Simulation summary

HSE06@PBE predicts that NaLi2Sb (Fm-3m) has a calculated smallest direct gap of 2.464 eV.
DFT-PBEsol gives TaTiC2 (#123) (m/n superlattice, m = 1, n = 1) a ρ0λ along c of 9.314 10⁻¹⁶ Ω m².
DFT-PBEsol predicts that ZnSiN2 (P3m1) (-2% biaxial strain in the (0001) plane) has a cell volume per atom of 10.1 Å3/atom.
DFT-PBEsol gives TaAlRu2 (#123) a bulk elastic modulus of 247 GPa.
DFT (LDA) gives Ti3InN4 (#221) a bulk elastic modulus of 279 GPa.
DFT-PBEsol predicts that BeZnSeTe (#156) ((0001) plane strained biaxially by +1.5%) has a calculated band gap of 1.23 eV.
mBJ gives CsAu (#221) ((110) plane strained biaxially by +2.4%) a calculated band gap of 1.09 eV. Measurements on unstrained CsAu (Pm-3m) find an optical gap of 2.6 eV (optical absorption).
GW (G0W0@PBE) gives MgHgS2 (#115) ((001) plane strained biaxially by -2%) a calculated band gap of 1.97 eV.
DFT (r2SCAN) predicts that TiTaVAl5 (#123) has a density of 5.561 g/cc, a mean nearest-neighbour distance of 2.735 Å, an a-axis lattice constant of 3.867 Å, a c of 8.279 Å and a mean V-site bond distance (CN = 12) of 2.784 Å.
DFT-PBE predicts that B2 PdCu (Pm-3m) (-2.4% biaxial strain in the (001) plane) has a cell volume per atom of 13.6 Å3/atom. When unstrained PdCu (Pm-3m) is measured, the volume is 13.34 Å³/atom (diffraction).
DFT-PBE predicts that YP (#225) has a mean density of states in a window of roughly ±0.2 eV centred on EF of 0.104 states/eV per atom.
DFT (LDA) gives TiSiC2 (#115) ((110) plane strained biaxially by -1%) a calculated smallest direct gap of 0.188 eV.
PW91 gives ScAl2N3 (#119) (remark: doubtful) a harmonic average of the effective mass of holes over crystal directions of 1.782 m₀.
DFT-PBEsol gives NaAg3Cl4 (#221) an isotropic shear modulus μ (Hill approximation) of 10.95 GPa, an E_Hill of 30.56 GPa, a max. Γ phonon freq. (computed cell) of 220.6 1/cm, an excess enthalpy over a mechanical mixture of Fm-3m AgCl and Fm-3m NaCl of -1.962 meV per atom, an isotropic Poisson ratio (VRH) of 0.396 and a polycrystalline longitudinal elastic wave velocity vl of 3.583 km s⁻¹.
Stillinger-Weber (force field) gives zinc-blende ZnSe (#216) ((001) plane strained biaxially by +1%) a cell volume per atom of 23.0 Å3/atom. As measured, unstrained ZnSe (F-43m) has a volume of 22.55 Å³/atom (diffraction).
DFT-PBE gives CaGaSiH (#156) a cell volume per atom of 17.5 Å3/atom. In experiments on it, the volume is 17.26 Å³/atom (diffraction).